Calculated properties

HSE12s predicts that a (101)-oriented surface of Sc2RuZn2 in I4/mmm, No. 139 (6.3 Å film) has a computed energy gap of 0.00 eV.

DFT (LDA) predicts that ZrSe2 in P63mc, No. 186 has a computed largest eigenvalue gap in the neighborhood of the Fermi level of 0.375 eV and a computed energy separation between the highest filled and lowest empty states of 0.375 eV. In the lab, ZrSe2 (P-3m1) shows a band gap of 1.2 eV.

HISS predicts that arsenic replacing tellurium in AgInSeTe in R3m, No. 160 (1 in 7) has a density of electronic states g(E) within roughly 0.4 eV on either side of the Fermi level of 0.179 states/eV per atom.

DFT-PBEsol predicts that CsCuCdS2 in Cmme, No. 67 has an electron band mass of 0.36 mₑ.

HSEsol gives In2AsSb in C2/m, No. 12 a computed energy gap of 0.00 eV. Measurements on InAs0.50Sb0.50 (alloy, zinc blende, F-43m) find a band gap of 0.11 eV (film, 5 K, magneto-infrared transmission).

DFT-PBEsol gives cadmium replacing iron in CaFeSbO5 in C2/c, No. 15 (1 in 4) a total magnetic moment per cell of 6 μB and a maximum spin magnetic moment on a single atom of 3.638 μB.

r2SCAN+D3(BJ) predicts that a neutral selenium interstitial in ZrReSe4 in P-1, No. 2 (36-atom cell) has a displacement d_max of the most displaced host atom of 1.529 Å.

DFT-PBEsol gives a neutral vacant fluorine site in AgNiSO4F in P-1, No. 2 (32-atom cell) (remark: doubtful) a maximum spin magnetic moment on a single atom of 1.585 μB.

HSE12 predicts that the (001) surface of ScNbGe in I4/mmm (22.2 Å film) (remark: doubtful: it includes the strain energy of another functional's geometry) has a surface energy per unit area of 1.01 J m-2.

DFT-r2SCAN predicts that zircon-type ScAsO4 has a volume of 11.6 Å³ per atom.

DFT-r2SCAN gives magnesium replacing titanium in antiferrodistortive SrTiO3 (1 in 8) an a-axis length of 5.544 Å, a lattice constant c of 7.847 Å, an average bond length at the dopant site (6 nearest neighbors) of 2.034 Å and a volume change per atom of 1.200 %.

DFT-r2SCAN gives a neutral Ag-on-Ca antisite in CaAgF3 in R3c (30-atom cell) a total magnetic moment per cell of 1 μB and a maximum spin magnetic moment on a single atom of 0.573 μB.